PBE run on orthorhombic Sc5Co4Si6 [Immm] finished: ΔEf = -0.79 eV per atom
PBEsol run on rhombohedral Pb2LaTaO6 [R-3] (remark: doubtful: it includes the strain energy of another functional's geometry) finished: ΔEf = -2.35 eV per atom
MACE-MPA-0 (machine-learned potential) run on orthorhombic PbAu2ZrSe4 [Imm2] (remark: doubtful: it relaxed to a cell whose proportions differ from the given one's by over 8%) finished: ΔEf = -0.41 eV per atom
LAK run on trigonal InAuSb2 [P3m1] finished: ΔEf = -0.07 eV per atom
LDA run on orthorhombic AlB5N6 [Amm2] (remark: doubtful: it includes the strain energy of another functional's geometry) finished: ΔEf = -1.25 eV per atom
PBEsol run on trigonal MgHg2Te3 [P3m1] finished: ΔEf = -0.36 eV per atom
PBE+rVV10L run on rock-salt InP [Fm-3m] finished: ΔEf = -0.01 eV per atom [measured: InP (F-43m): formation enthalpy = -75 kJ/mol (298 K, thermochemical tables)]
PBEsol run on TaCu5 [P6322] (remark: doubtful: it includes the strain energy of another functional's geometry) finished: ΔEf = 0.16 eV per atom